DFT results

formula; space group; case; expt.; theory; cell volume per atom [Å³ per atom]
Hg8S6TeSe; Pm; -; -; r2SCAN+D3(BJ)-ATM; 27
ThCr2Si2-type BaZn2P2; -; -; volume = 21.37 Å³/atom (diffraction); MS1; 21
beta-tellurium(VI) oxide; -; biaxial ε∥ = -1%, (0001) plane; unstrained TeO3 (R-3c): volume = 11.27 Å³/atom (diffraction); DFT-HSE06; 11
SrPd2In; P63/mmc; -1% uniaxial strain along [11-20]; -; DFT-HSE06; 24